formula, symmetry, case, theory, remark, result, observed
PbSrHf2O6, Pmm2, on the lattice of BaSrHf2O6, DFT (PBEsol), -, calculated minimum direct band gap 3.208 eV, -
ordered Mg0.75Cd0.25, Pm-3m, -, RPBE, -, DOS near EF (about ±0.2 eV) 0.416 states/eV per atom; mean carrier speed at the Fermi energy 10.51 10⁵ m/s, -
CdCo3O4, P3m1, -, HSE06 hybrid DFT, -, net magnetization 1.12 μB/atom, -
Cd2HgZnSe4, Cm, -, PBEsol0, -, calculated energy gap 1.24 eV, -
Ba2H3NS6, P-62m, -, DFT (PBE), without LO-TO splitting, highest optical phonon frequency at Γ 2570 cm^-1, -
MoNbCN, P4/mmm, -, DFT (PBE), -, DOS near EF (about ±0.2 eV) 0.568 states/eV per atom; mean carrier speed at the Fermi energy 5.972 10⁵ m/s, -
In4AuSb5, Cm, -, DFT (PBE), -, DOS near EF (about ±0.2 eV) 0.381 states/eV per atom, -
HfTi2NbN4, P2/m, +0.75% shear strain between [100] and [010], PET-OMat-S (machine-learned potential), -, E(ε) − E(0) 0.232 meV/atom; tangential stress 0.966 GPa, -
ordered AlAs0.875Sb0.125, Pm, -, PET-OMat-S (machine-learned potential), -, incompressibility 66 GPa, -
GaInN2, P3m1, at 0.5 GPa, B3LYP, -, calculated minimum direct band gap 1.532 eV, "In0.5Ga0.5N (alloy, wurtzite, P63mc): band gap = 1.75 eV (film, 295 K, optical absorption)"
HfWO5, Pm, -, PET-OMat-S (machine-learned potential), -, cell volume per atom 14.3 Å³/atom, -
BaPbOS, R3m, +1% uniaxial strain along [0001], DFT (PBE), -, E(ε) − E(0) 0.356 meV/atom; longitudinal stress in uniaxial tension (+) or compression (−) 0.548 GPa, -